Q: What does DFT-r2SCAN give for orthorhombic Rb₂K₂Cd₂SnSi in Amm2?
A: The density is 3.436 g/cm³, the mean distance to the nearest neighbour is 3.151 Å, the lattice constant a is 6.515 Å, the lattice constant b is 10.97 Å, the lattice constant c is 8.396 Å and the mean distance from Sn to its 2 nearest neighbours is 2.774 Å.

Task: estimate the DFT-HSE06 result for KAgHfS3 in Cmcm.
Answer: density 5.060 g/cm³, mean distance to the nearest neighbour 2.599 Å, lattice constant a 3.796 Å, lattice constant b 14.47 Å, lattice constant c 10.07 Å and mean distance from Ag to its 4 nearest neighbours 2.478 Å

Q: What does DFT-r2SCAN give for TiIrCo in P63/mmc?
A: The density is 12.74 g/cm³, the mean distance to the nearest neighbour is 2.469 Å and the mean distance from Ti to its 11 nearest neighbours is 2.617 Å.

Task: estimate the DFT-r2SCAN result for orthorhombic Y₃Pd₃Zn₂Cd in Amm2.
Answer: density 7.558 g/cm³, mean distance to the nearest neighbour 2.758 Å, lattice constant a 3.884 Å, lattice constant b 12.67 Å, lattice constant c 7.403 Å and mean distance from Zn to its 4 nearest neighbours 2.710 Å

Task: estimate the DFT-PBEsol result for triclinic Sb₄In₂SeS₇Cl₂ in P1.
Answer: density 5.105 g/cm³, mean distance to the nearest neighbour 2.665 Å, lattice constant a 6.434 Å, lattice constant b 7.708 Å, lattice constant c 8.222 Å and mean distance from Se to its 3 nearest neighbours 2.744 Å

Task: estimate the DFT-r2SCAN result for orthorhombic Cu₄Ni₂InSn in Imma.
Answer: density 9.352 g/cm³, mean distance to the nearest neighbour 2.586 Å, lattice constant a 5.588 Å, lattice constant b 5.594 Å, lattice constant c 13.75 Å and mean distance from Sn to its 12 nearest neighbours 2.671 Å

Q: What does DFT-r2SCAN give for monoclinic Fe₂TeSeS₂ in Pm?
A: The density is 6.450 g/cm³, the mean distance to the nearest neighbour is 2.312 Å, the mean distance from Se to its 4 nearest neighbours is 2.417 Å and the mean distance from Te to its 4 nearest neighbours is 2.482 Å.

Q: What does DFT-HSE06 give for cubic Ca₃PCl₃?
A: The density is 2.308 g/cm³, the mean distance to the nearest neighbour is 2.851 Å, the lattice constant a is 5.701 Å and the mean distance from Cl to its 4 nearest neighbours is 2.851 Å.
When it is measured, a = 5.683 Å (diffraction).